First-principles data

formula & space group & case & method & average volume per atom [Å3/atom] & lab value \\
\hline
Ru2Rh & C2/c & - & r2SCAN+rVV10 & 13 & - \\
orthorhombic Ba$_{2}$BiInS$_{5}$ & Cmc2$_{1}$, no. 36 & - & DFT (r2SCAN) & 28 & volume 27.36 Å³/atom (293 K, diffraction) \\
GaBAsSb & P3m1 & - & DFT (r2SCAN) & 21 & - \\
InGeSb & P213 & - & DFT (r2SCAN) & 27 & - \\
rhombohedral CsKBr$_{2}$ & R$\bar{3}$m, no. 166 & under 1 GPa & PET-MAD-S 1.6 (machine-learned potential) & 39 & - \\
monoclinic Sc$_{4}$PAsBi$_{2}$ & P2/m, no. 10 & - & DFT-PBEsol & 22 & - \\
tetragonal CsBaBi & P4/nmm, no. 129 & - & DFT-PBEsol & 53 & - \\
MgCdSi2Sb2P2 & C2 & - & r2SCAN+rVV10 & 25 & - \\
SrNiCuZn & R3m & - & r2SCAN+rVV10 & 20 & - \\
tetragonal Cd$_{4}$SnSe$_{5}$ & I4/mmm, no. 139 & - & hybrid DFT (HSE06) & 24 & - \\
tetragonal AcZn$_{2}$VN$_{4}$ & I$\bar{4}$2m, no. 121 & -2% uniaxial deformation along [001] & DFT-PBEsol & 13 & - \\
YScO3 & Imma & - & MACE-MPA-0 (machine-learned potential) & 13 & - \\
defect chalcopyrite cadmium indium telluride & - & - & PET-MAD-S 1.6 (machine-learned potential) & 36 & volume 34.10 Å³/atom (diffraction) \\
tetragonal Sn$_{3}$Ge$_{5}$ & P$\bar{4}$m2, no. 115 & -1.5% equibiaxial strain in (110) & DFT-PBEsol & 27 & - \\
orthorhombic Hg$_{3}$MgS$_{2}$Se$_{2}$ & Cmm2, no. 35 & - & DFT (LDA) & 26 & - \\
Cu2HgGeSe2Te2 & Fmm2 & - & DFT (r2SCAN) & 26 & - \\